Formula	Space group	System	Theory	Remark	Result	observed
CoFe	Pnma, orthorhombic	-	HSE06	-	volume 12 Å³/atom	CoFe (Pm-3m): volume 11.66 Å³/atom (diffraction)
InAlS2	C2/c	-	r2SCAN	-	formation energy -1.0 eV/atom	-
MnNi2Al	Cmmm	on the lattice of MnPt2Al	PBEsol	-	density of states within about 0.2 eV of the Fermi level 0.535 states/eV per atom; mean Fermi velocity 4.163 10⁵ m/s; spin polarisation near the Fermi level 2.41 %; largest spin moment on one atom 3.643 μB	-
Au7Ge	Fm-3m	-	LDA	doubtful	density of states within about 0.2 eV of the Fermi level 0.326 states/eV per atom	-
AlSrGeH	P3m1, trigonal	(10-10) in-plane biaxial strain of +1%	SevenNet-0 (machine-learned potential)	-	lowest optical phonon at the zone centre (negative if imaginary) 80.42 cm⁻¹	-
KNaTa2O6	Amm2	+1.5% biaxial strain in the (100) plane	PBEsol	doubtful	mean in-plane stress, positive in tension 5.118 GPa	-
ZnAg2SiS2Te2	Pm, monoclinic	-	PBEsol	-	volume 24 Å³/atom	-
Ga4Tl4Se7Te	P3m1, trigonal	-	PET-MAD-S 1.6 (machine-learned potential)	doubtful: it includes the strain energy of another functional's geometry	formation energy -0.4 eV/atom	-